* monoclinic In3PAs2 [Cm]: mBJ calculated largest eigenvalue gap in the neighborhood of the Fermi level 0.868 eV, calculated electronic gap between occupied and empty levels 0.868 eV [experiment: In3PAs2 (alloy, F-43m): band gap = 0.7 eV (0 K, transmission edge and photoluminescence)]
* 1:2 ordered perovskite barium calcium tantalate, Nb replacing Ta (Nb_{Ta}), substitution level 1/6: B1WC calculated largest eigenvalue gap in the neighborhood of the Fermi level 4.597 eV, calculated electronic gap between occupied and empty levels 4.597 eV
* IrCo [P-6m2], (11-20) surface, 6.6 Å film: DFT-PBEsol magnetic moment 1.02 μ_B/atom
* hexagonal Ni2Si3 [P63/mmc], Al replacing Ni (Al_{Ni}), substitution level 1/12: vdW-DF2 (remark: doubtful: it includes the strain energy of another functional's geometry) energy of substitution 1.36 eV
* orthorhombic In5AlAs2Sb4 [Pmm2], neutral In-on-Sb antisite (In_{Sb}) (site 4 of 4), 24-atom supercell, elemental reference states: DFT (r2SCAN) (remark: doubtful: it includes the strain energy of another functional's geometry) defect formation energy -0.06 eV
* monoclinic BaIrCu [C2/m], Ca replacing Ba (Ca_{Ba}), substitution level 1/12: DFT (r2SCAN) a-axis lattice constant 11.69 Å, lattice constant b 4.438 Å, unit cell dimension c 6.111 Å, average of the 11 shortest interatomic distances from the doping site 3.322 Å, relative change in volume per atom -1.334 %
* tetragonal Hf4TaNb3N4 [I4mm]: hybrid DFT (HSE06) formation energy from the elements -1.18 eV per atom
* Mg2CuNiGe2, (010) film, about 12 Å thick ({001} on the underlying tetragonal axes), with Cd for the outermost Mg: DFT (r2SCAN) vacuum work function 4.25 eV
* hexagonal Ag2Sn [P-62m], neutral Ag-site vacancy (V_{Ag}) (13-fold site), supercell of 27 atoms: vdW-DF2 DOS within ~0.4 eV of E_F 0.327 states/eV per atom
* TiIrSi [P-62m]: DFT (r2SCAN) V/N 14.5 Å³ per atom
* tetragonal Hf2RuPdBi2 [I-42d]: PET-OMat-S (machine-learned potential) C44 46.39 GPa, Poisson's ratio ν_H in the Hill approximation 0.322, polycrystalline longitudinal elastic wave velocity v_l 3.798 km/s, isotropic aggregate V_S 1.948 km/s, Debye temperature from elastic wave velocities 230.4 K
* monoclinic Hf2TiNbSi8 [Pm], Zr replacing Hf (Zr_{Hf}) (site 1 of 2), substitution level 1/4: DFT-PBEsol energy of substitution -0.29 eV
* triclinic Sr2CrN3 [P-1], (001) slab, d_slab = 6.0 Å: TASK E_vac − E_VBM 2.72 eV
* monoclinic Mg2V2O7 (magnesium pyrovanadate) [C2/m], neutral O-site vacancy (v_{O}) (4-fold site), supercell of 33 atoms: DD-RSH-CAM calculated largest eigenvalue gap in the neighborhood of the Fermi level 5.140 eV, calculated electronic gap between occupied and empty levels 5.140 eV, cell spin magnetic moment 2 Bohr magnetons, largest on-site spin moment 0.815 Bohr magnetons
* trigonal Sc2Ir3Zn [P-3m1]: PET-OMat-S (machine-learned potential) compression modulus 165 GPa
* fluorite-type platinum dialuminide, Zn replacing Pt (Zn_{Pt}), Zn doping level: 25%: DFT (r2SCAN) a-axis lattice constant 5.908 Å, average of the 8 shortest interatomic distances from the doping site 2.586 Å, relative change in volume per atom 0.196 %
* trigonal TaWS2Te2 [P3m1], As replacing Te (As_{Te}) (site 2 of 4), substitution level 1/12: OFR2 (remark: doubtful: the average over energy may be far from the value at the Fermi level itself, and can even change the other way) DOS within ~0.4 eV of E_F 0.513 states/eV per atom
* rock-salt PbTe [Fm-3m], Zn substituting for Pb, 1 in 16: DFT (r2SCAN) energy of substitution 0.59 eV
* tetragonal CdHg3Te4 [P-4m2], In replacing Hg (In_{Hg}) (site 2 of 2), substitution level 1/12: hybrid DFT (HSE06) (remark: doubtful: it includes the strain energy of another functional's geometry) energy of substitution 0.21 eV
* IrB [Pnma], (010) surface, 3.8 Å film: DFT-PBEsol DOS within ~0.4 eV of E_F 0.393 states/eV per atom
* rhombohedral TaS2H [R3m], 2D sheet, N = 2 layers: HSE06+D3 separation of the outermost nuclei along the surface normal 9.705 Å, average layer-to-layer distance 6.466 Å
* FePd2Cu, film, in (100) orientation,, approximately 8 Å in thickness, {110}-oriented in the parent tetragonal frame, silver in place of the outermost copper: DFT-PBEsol calculated energy band gap 0.00 eV
* monoclinic In5AlP4As2 [Pm]: MS1 calculated largest eigenvalue gap in the neighborhood of the Fermi level 0.961 eV, calculated electronic gap between occupied and empty levels 0.961 eV
* tetragonal SrIr2Si2 [I4/mmm]: r2SCAN+SOC DOS within ~0.4 eV of E_F 0.263 states/eV per atom